First-principles data

We ran rVV10 on VMo$_{3}$S$_{7}$Se [P3m1, trigonal] and found that its formation energy is -0.92 eV/atom.

When ordered Hf$_{0.625}$Zr$_{0.375}$N [P2/m, monoclinic] is calculated with MACE-MPA-0 (machine-learned potential), the volume is 11.9 Å³/atom.

When MnPd$_{5}$P [P4/mmm, tetragonal] is calculated with PBEsol+DMFT, the largest lasting moment of a d shell in the paramagnet is 4.173 μB and the largest instantaneous moment of a d shell is 4.243 μB.

We ran GGA-PBEsol on Fe$_{2}$Se$_{3}$ [R$\bar{3}$, rhombohedral] (spins ferromagnetic) and found that its formation energy is -0.29 eV/atom.

We ran GGA-PBEsol on LiPtPd$_{2}$ [P4/mmm, tetragonal] and found that its bulk modulus is 166 GPa.

When NiGeO$_{3}$ [R$\bar{3}$, rhombohedral] (R-3 order with 25% unlike pairs) is calculated with GGA-PBEsol, the volume is 9.6 Å³/atom.

We ran PET-OMat-S (machine-learned potential) on Al$_{2}$Pt$_{3}$Cu$_{2}$ [R3m, rhombohedral] and found that its elastic constant C44 is 51.45 GPa, its Poisson's ratio (Hill average) is 0.349, its longitudinal speed of sound in a polycrystal is 4.334 km/s, its transverse speed of sound in a polycrystal is 2.087 km/s and its elastic Debye temperature is 287.1 K.

We ran DD-PBE0 on CaMgPH [R$\bar{3}$m, rhombohedral] and found that its calculated smallest direct gap is 3.204 eV.

We ran MS1 on In$_{5}$AlP$_{4}$Sb$_{2}$ [P3m1, trigonal] and found that its formation energy is -0.20 eV/atom.

When Bi$_{4}$SeS$_{2}$ [R$\bar{3}$m, rhombohedral] is calculated with optB86b-vdW, the density of states within about 0.2 eV of the Fermi level is 0.168 states/eV per atom.

We ran GGA-PBEsol on CdBH5 [C2/c] (-1% biaxial strain in the (001) plane) and found that its hole mass (harmonic mean over directions) is 0.779 m_e, its energy relative to the unstrained cell is 0.519 meV/atom and its mean in-plane stress, positive in tension is -0.405 GPa.

When Fe3Ni4Si [I4/mmm] is calculated with GGA-PBEsol, the net magnetic moment is 1.11 μB/atom.

When Li$_{2}$CdTe$_{2}$ [P2$_{1}$/m, monoclinic] (at 0.5 GPa) is calculated with PBE0, the calculated smallest direct gap is 2.004 eV.

When AlSb [R$\bar{3}$m, rhombohedral] (at 4 GPa) is calculated with r²SCAN, the calculated band gap is 0.00 eV. When AlSb (zincblende, F-43m) at ambient pressure is measured, the band gap is 1.63 eV.

We ran mBEEF on Ga$_{5}$N$_{2}$P$_{2}$Sb [R3m, rhombohedral] and found that its calculated band gap is 0.00 eV.

We ran r²SCAN on YNi$_{2}$Cd [P6$_{3}$/mmc, hexagonal] and found that its density of states within about 0.2 eV of the Fermi level is 0.535 states/eV per atom.

When ScZn$_{3}$AlO$_{6}$ [R3m, rhombohedral] (-0.75% biaxial strain in the (11-20) plane) is calculated with HSE, the volume is 11.2 Å³/atom.

We ran HSE on B2 FeCo [Pm$\bar{3}$m, cubic] and found that its net magnetic moment is 2.50 μB/atom. In experiments on it, the saturation moment per atom is 2.42 μB (ordered alloy).

We ran HSE03 on FePb4 [P4/mcc] (remark: doubtful) and found that its density of states within about 0.4 eV of the Fermi level is 0.427 states/eV per atom and its highest zone-centre vibration of the computed cell is 162.7 cm⁻¹.

When TaMoIr2Co4 [Cmmm] (+1.5% uniaxial strain along [001], other dimensions held) is calculated with GGA-PBEsol, the net magnetic moment is 0.11 μB/atom.

When RaSb2O6 [P-31m] (-1.5% biaxial strain in the (0001) plane) is calculated with GGA-PBEsol, the volume is 16.1 Å³/atom.

We ran r²SCAN+D3(BJ) on C$_{6}$H$_{3}$I$_{2}$NTe$_{3}$ [P$\bar{1}$, triclinic] and found that its density is 4.101 g/cm³, its mean distance to the nearest neighbour is 1.539 Å, its lattice constant a is 7.525 Å, its lattice constant b is 9.061 Å, its lattice constant c is 9.644 Å and its mean distance from the Te site to its first shell of neighbours is 1.979 Å.

When GeTiO3 [Pm-3m] is calculated with TM, the formation energy is -2.09 eV/atom.

When Ga$_{4}$Al$_{2}$As$_{3}$Sb$_{3}$ [P3m1, trigonal] (-3% biaxial strain in the (0001) plane) is calculated with MACE-MPA-0 (machine-learned potential), the energy relative to the unstrained cell is 17.79 meV/atom and the mean in-plane stress, positive in tension is -3.690 GPa.

When Mg$_{3}$HfTi$_{2}$Ag$_{6}$ [Cmmm, orthorhombic] is calculated with MACE-MPA-0 (machine-learned potential), the shear modulus (Hill average) is 30.62 GPa, the Young's modulus (Hill average) is 81.62 GPa, the Poisson's ratio (Hill average) is 0.333, the longitudinal speed of sound in a polycrystal is 4.037 km/s, the transverse speed of sound in a polycrystal is 2.021 km/s and the elastic Debye temperature is 255.9 K.

We ran MS-B86bl on La$_{8}$Cu$_{2}$Ag [C2/m, monoclinic] and found that its density of states within about 0.4 eV of the Fermi level is 1.068 states/eV per atom.

We ran r²SCAN on Ge3Sn4 [P-3m1] and found that its lattice constant a is 4.118 Å, its lattice constant c is 11.78 Å, its density is 6.646 g/cm³ and its mean distance to the nearest neighbour is 2.856 Å.

We ran r²SCAN on K2TiWN4 [I-4] and found that its elastic Debye temperature is 325.2 K.

When Tl2AsBi [I-42d] (+2.4% biaxial strain in the (110) plane) is calculated with r²SCAN, the strain normal to the (110) plane is -1.930 %.

We ran r²SCAN on PrMo$_{2}$Si$_{2}$C [P4/mmm, tetragonal] (-0.75% biaxial strain in the (001) plane) and found that its volume is 16.0 Å³/atom. Experimentally, unstrained PrMo2Si2C (P4/mmm) has a volume of 16.01 Å³/atom (295 K, diffraction).

We ran r²SCAN on Zn4NiAuGa2 [P4/mmm] and found that its density of states within about 0.2 eV of the Fermi level is 0.336 states/eV per atom.

We ran r²SCAN on CsCdInP$_{2}$ [C2/m, monoclinic] and found that its mean electron effective mass is 0.18 m_e.